Simulation summary

| Formula | Space group | System | Theory | Theoretical smallest direct gap [eV] | experiment |
|---|---|---|---|---|---|
| ordered MoSe₁.₅Te₀.₅ | P6̄m2 | - | HSE06+D3(BJ) | 1.154 | MoSe1.5Te0.5 (alloy, P63/mmc): optical gap 1.42 eV (1 layer, photoluminescence peak) |
| LaFCl₂ | R3m | at a pressure of 8 GPa | vdW-DF | 4.019 | - |